First-principles data

Calculations on BaSi2 (space group P4332, No. 212) with HISS yield an average volume per atom of 25.1 Å³/atom. In the lab, BaSi2 (P-3m1) shows a volume of 25.20 Å³/atom (diffraction).
Calculations on emplectite (CuBiS2) with r2SCAN meta-GGA yield an average volume per atom of 22.0 Å³/atom. As measured, it has a volume of 21.85 Å³/atom (diffraction).
With r2SCAN meta-GGA, we obtain for Ti2W3 (space group R-3m, No. 166) ((0001) plane strained biaxially by +1%) an average volume per atom of 16.1 Å³/atom.
Calculations on Hg3Zn5S5Se3 (space group P3m1, No. 156) ((0001) plane strained biaxially by -2.4%) with r2SCAN+rVV10 yield an average volume per atom of 22.0 Å³/atom.
With vdW-DF-C09, we obtain for Na2CaGeCl6 (space group R3, No. 146) an average volume per atom of 24.9 Å³/atom.
With HSEsol, we obtain for Sr2Ni2InSn5 (space group Amm2, No. 38) an average volume per atom of 23.6 Å³/atom.
With r2SCAN meta-GGA, we obtain for Sr2Ag2NiO2Se2 (space group I4/mmm) (remark: doubtful) an average volume per atom of 18.1 Å³/atom.
With r2SCAN meta-GGA, we obtain for Sn4Ge7Si (space group P3m1, No. 156) ((0001) plane strained biaxially by -1%) an average volume per atom of 26.1 Å³/atom.
Calculations on InAl2NP2 (space group I-4m2) (-3% uniaxial strain along [001]) with DFT (PBEsol) yield an average volume per atom of 17.4 Å³/atom.
With BEEF-vdW, we obtain for CsSrH2F (space group P4/mmm) (at 1.5 GPa) an average volume per atom of 22.4 Å³/atom.
With rVV10, we obtain for GeNb3C3Sn (space group Pmm2, No. 25) an average volume per atom of 17.5 Å³/atom.
Calculations on GaCl2I (space group C2/m, No. 12) with rVV10 yield an average volume per atom of 33.3 Å³/atom.
Calculations on Mg2ZrTi (space group P4mm, No. 99) with rev-vdW-DF2 yield an average volume per atom of 21.0 Å³/atom.
Calculations on Na2Li2CaP2 (space group R-3m, No. 166) (-0.8% [1-100] uniaxial strain) with DFT-LDA yield an average volume per atom of 18.3 Å³/atom.
Calculations on LiO (space group P-62m, No. 189) (+3% [1-100] uniaxial strain) with DFT-LDA yield an average volume per atom of 8.0 Å³/atom. Experimentally, unstrained LiO (P63/mmc) has a volume of 8.47 Å³/atom (diffraction).
With DFT-LDA, we obtain for SrTa2O6 (space group C2/m, No. 12) an average volume per atom of 14.2 Å³/atom. Experiment gives SrTa2O6 (Pnma) a volume of 13.12 Å³/atom (diffraction).
Calculations on Zr2SiAsTe2 (space group P-4m2, No. 115) ((001) plane strained biaxially by +0.75%) with r2SCAN+D3(BJ) yield an average volume per atom of 23.2 Å³/atom.
With r2SCAN meta-GGA, we obtain for Y3LuO (space group Pm-3m, No. 221) an average volume per atom of 23.8 Å³/atom.
With r2SCAN+SOC, we obtain for TiNbC (space group I41md, No. 109) an average volume per atom of 13.6 Å³/atom.
With MS-PBEl, we obtain for Ti3IrGa5 (space group P-62m, No. 189) an average volume per atom of 15.7 Å³/atom.
Calculations on CdZn4SSe4 (space group I-4m2) with Stillinger-Weber (force field) yield an average volume per atom of 23.1 Å³/atom.
With r2SCAN meta-GGA, we obtain for InAlGa2PSb3 (space group Cm, No. 8) an average volume per atom of 28.1 Å³/atom.
With OFR2, we obtain for V2Ni2PtPd (space group Pmm2, No. 25) ((100) plane strained biaxially by -1.5%) an average volume per atom of 12.4 Å³/atom.
Calculations on GaAl3BSb5 (space group R3m, No. 160) with r2SCAN meta-GGA yield an average volume per atom of 27.1 Å³/atom.
With r2SCAN meta-GGA, we obtain for wurtzite ZnS ((10-10) plane strained biaxially by -1%) an average volume per atom of 19.3 Å³/atom. Measurements on unstrained ZnS (P63mc) find a volume of 19.81 Å³/atom (diffraction).
Calculations on La3AuAl3Si2 (space group P-62m, No. 189) with DFT-LDA yield an average volume per atom of 21.4 Å³/atom.
With r2SCAN meta-GGA, we obtain for CaCo2BP (space group I4mm) an average volume per atom of 13.4 Å³/atom.
Calculations on LaIrZn (space group P-6m2, No. 187) (+1.6% [1-100] uniaxial strain) with HSEsol yield an average volume per atom of 21.3 Å³/atom.
Calculations on BAl3SbAs3 (space group P3m1, No. 156) with HSE06 hybrid DFT yield an average volume per atom of 22.1 Å³/atom.
Calculations on PdPtAgAl (space group I4/mmm, No. 139) with N12 yield an average volume per atom of 15.0 Å³/atom.
Calculations on PtNiAl2 (space group I-4m2, No. 119) with DFT (PBEsol) yield an average volume per atom of 13.1 Å³/atom.
With DFT (PBEsol), we obtain for MgCdC2N4 (space group R-3m, No. 166) (m/n superlattice, m = 1, n = 1) an average volume per atom of 12.0 Å³/atom.